First-principles data

Q: What does SevenNet-0 (machine-learned potential) give for PbCl2 (P42/mnm)?
A: The average volume per atom is 34.7 Å³/atom.
When PbCl2 (Pnma) is measured, the volume is 25.91 Å³/atom (diffraction).

Q: What does DFT-PBE give for orthorhombic FePd2Pt (Pmmm)?
A: The net magnetic moment μ is 0.98 Bohr magnetons per atom.

Q: What does SevenNet-l3i5 (machine-learned potential) give for rhombohedral InScO3 (R32)?
A: The ΔE_f is -2.53 eV per atom.

Q: What does DFT-HSE06 give for cubic Na2YAuCl6 (Fm-3m)?
A: The calculated E_gap is 3.26 eV.